Simulation summary

- KSnTaS5 (P1, #1): r2SCAN, of the electrons alone, at long wavelengths birefringence δ 0.564, refractive index 2.431
- Na2O2 (Pa-3, #205): r2SCAN+rVV10 (remark: without LO-TO splitting) highest Γ-point phonon frequency 892 1/cm; vs measured: Na2O2 (P-62m): highest zone-centre phonon 794 cm⁻¹ (powder, Raman)
- Rb5Bi4 (C2/m, #12): r2SCAN+rVV10 plasma energy (minimum over polarisation directions) 0.35 eV, solar absorptance of a flat surface 73 %, plasmonic quality factor −ε1/ε2 at 555 nm 0.00, reflectance at 555 nm 23 %, visible light transmittance of a film 10 nm thick 54 %, ΔR between polarizations at 555 nm 15 points
- LuPdGe (P-62m, #189): r2SCAN, from the optical spectrum intraband plasma frequency 3.43 eV
- ScMgCu2 (Fm-3m, #225): PBEsol mass density 5.20 g/cm^3, N(EF) 0.63 per eV per atom
- BaTeO3 (P21/m, #11): G0W0@r2SCAN (with r2SCAN's spin-orbit coupling added) smallest direct bandgap in single-shot GW (G₀W₀) with spin–orbit effects 4.78 eV, theoretical energy of the minimum direct gap above Eg in G₀W₀ with SO coupling 0.00 eV
- K3Ta3O6(BO3)2 (P-62m, #189): r2SCAN electronic part of the relative permittivity (εel) 3.87, min. optical phonon freq. (Γ point) 52 1/cm, highest Γ-point phonon frequency including LO–TO splitting 1417 1/cm, average frequency of the IR-active modes 118 1/cm
- SnSb (P-3m1, #164), wavelength: 633, thickness: 10: r2SCAN b* color value (+ yellow, − blue) 0.00, CIELAB chroma 0.00, solar absorptance of a flat surface 17 %, visible light transmittance of a film 10 nm thick 15 %, width of the photon-energy interval showing hyperbolic behaviour 0.00 eV, ΔR between polarizations at 633 nm 3 points
- ordered LuOI0.5Cl0.5 (P4mm, #99): rev-vdW-DF2 net magnetic moment μ 0.00 μ_B/atom
- Na2Au (I4/mcm): anisotropic Eliashberg theory in PBEsol Tc (aniso. Eliashberg) 0.0 K
- BaTaO3 (Pm-3m, #221): r2SCAN heat of formation -3.14 eV/atom
- MoTeSe (Pnnm, #58): derived from a calculation of effective masses (r2SCAN on HSE06+D3's structure, without spin-orbit coupling) mean intralayer effective mass of holes with the r²SCAN functional 1.00 mₑ